Computed values

- cubic MgDy₄Co (F-43m): PBE E_f -0.15 eV atom⁻¹
- monoclinic MgCdZn₂O₄ (Pm): HSE06@PBE calculated lowest direct bandgap 2.397 eV
- Sr2TlAsI2 (P-6m2), +2.25% biaxial strain in the (0001) plane: HSE06 calculated energy gap 0.88 eV
- rock-salt magnesium selenide (Fm-3m), biaxially strained by -1.2% in the (111) plane: PBEsol strain energy per atom 2.645 meV atom⁻¹, average in-plane stress (tensile positive) -1.729 GPa
- tetragonal W₆RhPt (P4/mmm), biaxially strained by -1% in the (001) plane: MACE-MPA-0 (machine-learned potential) strain energy per atom 2.648 meV atom⁻¹, average in-plane stress (tensile positive) -2.800 GPa
- CsRbFe4As4 (Cmmm), -3.6% biaxial strain in the (100) plane, other dimensions held: PBE average nearest-neighbor distance 2.545 Å, d_min(Cs–first shell) 3.416 Å, largest Cs–ligand distance in the first coordination shell 3.688 Å
- In4Ga2Se5S, sheet, +0.75% biaxial strain in its plane: PBE0@PBE calculated lowest direct bandgap 3.166 eV
- orthorhombic Co₂RuSi₆ (Immm): MACE-MPA-0 (machine-learned potential) (remark: doubtful: it relaxed to a cell whose proportions differ from the given one's by over 8%) lowest zone-center optical phonon frequency (negative if imaginary) 79.05 cm-1
- Pt2Mo-type VNi₂, under an applied pressure of 3 GPa: PET-OMAD-S (machine-learned potential) volume per atom 10.8 Å³ per atom; vs measured: VNi2 (Immm) at ambient pressure: volume = 11.57 Å³/atom (diffraction)
- monoclinic Ru₃Sb₄ (C2/m), +0.75% strain applied along the [010] axis: PBE density of states N(E) averaged over approximately EF ± 0.2 eV 0.574 states/eV per atom
- hexagonal Cs₃IBr₂ (P-6m2): PET-MAD-S 1.6 (machine-learned potential) volume per atom 51.5 Å³ per atom
- cubic iron(II,III) oxide (Fe₃O₄) (F-43m): PBEsol (remark: doubtful) density of states N(E) averaged over approximately EF ± 0.4 eV 0.774 states/eV per atom, DOS spin polarization near EF -31.59 %